Computed values

Formula	Space group	lab value	Theory	Average volume per atom [Å^3/atom]
orthorhombic CsHoSiS4	#19	volume = 26.58 Å³/atom (diffraction)	r2SCAN meta-GGA	27.0